First-principles data

Within DFT (r2SCAN), VP4 [C2/c] (-0.8% biaxial strain parallel to (100)) is found to have a volume of 16 Å³/atom. Al2NiMo [P4/mmm] was studied in optB88-vdW, where its volume equals 14 Å³/atom. CaCuGa2Ge [I4mm] was studied in MACE-MPA-0 (machine-learned potential), where its volume equals 19 Å³/atom. Within DFT (PBEsol), In2ScYN4 [R-3m] (under 5 GPa) is found to have a volume of 12 Å³/atom. Al2PbSi2O8 [P-3] was studied in hybrid DFT (HSE06), where its volume equals 14 Å³/atom. Co2LaBSi [I4mm] was studied in hybrid DFT (HSE06), where its volume equals 15 Å³/atom. Within PET-OMat-S (machine-learned potential), NbGe2 [Fddd] is found to have a volume of 17 Å³/atom. Within DFT (PBEsol), In2AgCuS4 [I-4] is found to have a volume of 22 Å³/atom. Heusler AlCu2Ti (+1% biaxial strain parallel to (110)) was studied in r²SCAN+D3(BJ)-ATM, where its volume equals 13 Å³/atom. In the lab, unstrained AlCu2Ti (Fm-3m) shows a volume of 13.66 Å³/atom (diffraction). Within PET-OMAD-S (machine-learned potential), Ru5Ti [P-62m] is found to have a volume of 14 Å³/atom. Si3CGe2 [I-4m2] (-2.4% uniaxial deformation along [110]) was studied in PET-OMAD-S (machine-learned potential), where its volume equals 17 Å³/atom. Within PET-OMat-S (machine-learned potential), Ga2Pt4HfY [P-6m2] is found to have a volume of 18 Å³/atom. Within r²SCAN+SOC, γ-Nb4N3 [I4/mmm] is found to have a volume of 12 Å³/atom. Cu4PtTa [F-43m] was studied in DFT (r2SCAN), where its volume equals 13 Å³/atom. Within r²SCAN-L, Ga2CuAgO4 [P-6m2] (under 1.5 GPa) is found to have a volume of 12 Å³/atom. Within rMS-RPBEl, Al3In2As5 [I-4m2] is found to have a volume of 26 Å³/atom. La3Tl2Ga [P-3m1] was studied in DFT (PBEsol) (remark: doubtful: it relaxed to a cell whose proportions differ from the given one's by over 8%), where its volume equals 29 Å³/atom. Within N12, ScPb [Cmcm] is found to have a volume of 25 Å³/atom. SnCu2La2 [Cmmm] was studied in PET-OMat-S (machine-learned potential), where its volume equals 24 Å³/atom. SnCuAu2 [R3m] was studied in r²SCAN+D3(BJ)-ATM, where its volume equals 19 Å³/atom. Br [I4/m] was studied in r²SCAN+D3(BJ), where its volume equals 35 Å³/atom. When Br (Cmce) is measured, the volume is 32.25 Å³/atom (80 K, diffraction). Cu3Te [Pm-3m] was studied in optB86b-vdW, where its volume equals 15 Å³/atom. Y3PSe2 [P-3m1] was studied in DFT (PBEsol), where its volume equals 23 Å³/atom. Within DFT (PBEsol), HgZnSTe [R3m] is found to have a volume of 27 Å³/atom. Bi2PtNi [P-3m1] was studied in HSEsol, where its volume equals 20 Å³/atom. MgHfCu2Ga2 [P-3m1] was studied in DFT (PBEsol), where its volume equals 16 Å³/atom. Within PET-OMat-S (machine-learned potential), Nb5Ta [Cmmm] is found to have a volume of 18 Å³/atom. Rb2PdF5 [P4/mmm] (+2.4% biaxial strain in the (100) plane) was studied in DFT (r2SCAN), where its volume equals 20 Å³/atom. Within MACE-MPA-0 (machine-learned potential), Pt3Ba [R-3m] (-4.5% uniaxial deformation along [11-20]) is found to have a volume of 25 Å³/atom. Within GAM, Ni6BSn2 [Fm-3m] is found to have a volume of 12 Å³/atom. Within optB88-vdW, Rb4HClBr2 [P2/m] is found to have a volume of 36 Å³/atom. Zn7CdS5Se3 [P3m1] was studied in DFT (r2SCAN), where its volume equals 21 Å³/atom.